Experimentally, InAs0.50Sb0.50 (alloy, zinc blende, F-43m) has a band gap of 0.11 eV (film, 5 K, magneto-infrared transmission). We ran hybrid DFT (HSE06) on In2SbAs (P-4m2) (+3% uniaxial strain along [001], other dimensions held) and found that its computed band gap is 0.0 eV.
When Al8P3As5 (Cm) (Cm order with 33% unlike pairs) is calculated with HSE06@PBE, the computed band gap is 2.1 eV.